[Stillinger-Weber (force field)] WTeSe, sheet, +1.5% biaxial strain in its plane (remark: without LO-TO splitting): highest-frequency Γ mode without LO–TO splitting = 339 1/cm
[DFT-LDA] InGaSe2 (R3m, no. 160), (0001) plane strained biaxially by -1.6% (remark: without LO-TO splitting): highest-frequency Γ mode without LO–TO splitting = 278 1/cm
[PET-MAD-S 1.6 (machine-learned potential)] Al4C2Sn (R3m, no. 160) (remark: without LO-TO splitting): highest-frequency Γ mode without LO–TO splitting = 820 1/cm
[PET-OMAD-S (machine-learned potential)] CdTe, under uniaxial strain of -0.5% in the [001] direction (remark: without LO-TO splitting): highest-frequency Γ mode without LO–TO splitting = 144 1/cm [experiment: unstrained CdTe (F-43m): highest zone-centre phonon = 141 cm⁻¹ (Raman scattering)]
[PET-OMAD-S (machine-learned potential)] Ca4NSbBr2 (I-4m2, no. 119) (remark: without LO-TO splitting): highest-frequency Γ mode without LO–TO splitting = 508 1/cm
[DFT (PBEsol)] BaSrTi2O6 (Amm2) (remark: without LO-TO splitting): highest-frequency Γ mode without LO–TO splitting = 715 1/cm
[DFT (PBEsol)] GaScO3 (R-3c, no. 167), keeping the InScO3 lattice (remark: without LO-TO splitting): highest-frequency Γ mode without LO–TO splitting = 588 1/cm
[DFT (PBEsol)] ScTeCl, 2D form, strained +3% along both in-plane axes (remark: without LO-TO splitting): highest-frequency Γ mode without LO–TO splitting = 281 1/cm
[PET-MAD-S 1.6 (machine-learned potential)] MgPbPAs (R3m) (remark: without LO-TO splitting): highest-frequency Γ mode without LO–TO splitting = 316 1/cm
[r²SCAN+D3(BJ)-ATM] perovskite KMgF3 (Pm-3m, no. 221) (remark: without LO-TO splitting): highest-frequency Γ mode without LO–TO splitting = 486 1/cm [experiment: highest zone-centre phonon = 457 cm⁻¹ (at room temperature, by far-infrared reflectivity, on a single crystal)]
[DFT-LDA] TaTe2 (R-3m, no. 166) (remark: without LO-TO splitting): highest-frequency Γ mode without LO–TO splitting = 220 1/cm
[DFT (PBEsol)] YScInN3 (P3m1) (remark: without LO-TO splitting): highest-frequency Γ mode without LO–TO splitting = 587 1/cm
[PBEsol+D3] AlN, +1.6% strain along the [0001] axis, no transverse cell relaxation (remark: without LO-TO splitting): highest-frequency Γ mode without LO–TO splitting = 715 1/cm [experiment: AlN (F-43m): highest zone-centre phonon = 646 cm⁻¹ (film, infrared spectroscopic ellipsometry)]
[MACE-MPA-0+D3(BJ) (machine-learned potential)] AlB3N3P (Cm, no. 8) (remark: without LO-TO splitting): highest-frequency Γ mode without LO–TO splitting = 1130 1/cm
[r²SCAN+D3(BJ)-ATM] WS2 (P6_3/mmc, no. 194), (0001) biaxial strain, ε∥ = +2.4%, ε⊥ = 0 (remark: without LO-TO splitting): highest-frequency Γ mode without LO–TO splitting = 429 1/cm [experiment: unstrained WS2 (P63/mmc): highest zone-centre phonon = 438.3 cm⁻¹ (powder, 300 K, infrared reflectance)]
[DFT (PBE)] Al4SbAs3 (P-43m, no. 215), (001) plane strained biaxially by -0.75% (remark: without LO-TO splitting): highest-frequency Γ mode without LO–TO splitting = 378 1/cm
[DFT (PBEsol)] GaAl2P3 (I-4m2, no. 119), (100) plane strained biaxially by +2% (remark: without LO-TO splitting): highest-frequency Γ mode without LO–TO splitting = 438 1/cm
[DFT (PBEsol)] CsAuTe (Pmma), -3.6% biaxial strain in the (001) plane (remark: without LO-TO splitting): highest-frequency Γ mode without LO–TO splitting = 203 1/cm
[DFT (PBE)] Sc2Te3, 2D form, uniaxially strained by -2% along a shortest lattice vector (remark: without LO-TO splitting): highest-frequency Γ mode without LO–TO splitting = 247 1/cm
[DFT (PBE)] Ba2ScTaO6 (P4/mmm, no. 123) (remark: without LO-TO splitting): highest-frequency Γ mode without LO–TO splitting = 716 1/cm
[r2SCAN meta-GGA] GaScN2 (P3m1) (remark: without LO-TO splitting): highest-frequency Γ mode without LO–TO splitting = 634 1/cm
[PET-MAD-S 1.6 (machine-learned potential)] SnO2 (P4_2/mnm, no. 136), keeping the PbO2 lattice (remark: without LO-TO splitting): highest-frequency Γ mode without LO–TO splitting = 585 1/cm [experiment: unstrained SnO2 (rutile, P42/mnm): highest zone-centre phonon = 776 cm⁻¹ (B2g Raman)]
[rev-vdW-DF2] Ag2PbBiI (P3m1, no. 156) (remark: without LO-TO splitting): highest-frequency Γ mode without LO–TO splitting = 128 1/cm
[DFT (PBEsol)] fluorite CaF2 (remark: without LO-TO splitting): highest-frequency Γ mode without LO–TO splitting = 319 1/cm [experiment: highest zone-centre phonon = 323 cm⁻¹ (fluorite, single crystal, 300 K, Raman spectroscopy)]
[MACE-MPA-0 (machine-learned potential)] Ca8ZnSnO10 (R-3m, no. 166) (remark: without LO-TO splitting): highest-frequency Γ mode without LO–TO splitting = 511 1/cm
[r2SCAN meta-GGA] Sr3MgNb2O9 (P-3m1), on the lattice of Ba3MgNb2O9 (remark: without LO-TO splitting): highest-frequency Γ mode without LO–TO splitting = 792 1/cm
[DFT-LDA] InAlSb2 (P-4m2, no. 115), +3% shear, axes [001] and [110] (remark: without LO-TO splitting): highest-frequency Γ mode without LO–TO splitting = 313 1/cm
[DFT (PBEsol)] MgAl3 (Cmmm), -1.5% biaxial strain in the (001) plane (remark: without LO-TO splitting): highest-frequency Γ mode without LO–TO splitting = 344 1/cm
[PBE+D3(BJ)] W2S3Se (P3m1, no. 156), (0001) plane strained biaxially by +2.4% (remark: without LO-TO splitting): highest-frequency Γ mode without LO–TO splitting = 418 1/cm
[DFT (PBEsol)] RuCu (P4/mmm, no. 123) (remark: without LO-TO splitting): highest-frequency Γ mode without LO–TO splitting = 258 1/cm
[SevenNet-l3i5 (machine-learned potential)] Ba3HfSn2O9 (P4/mmm) (remark: without LO-TO splitting): highest-frequency Γ mode without LO–TO splitting = 682 1/cm
[DFT-LDA] Zn2AsBr (R3m, no. 160), under uniaxial strain of +1.5% in the [11-20] direction (remark: without LO-TO splitting): highest-frequency Γ mode without LO–TO splitting = 277 1/cm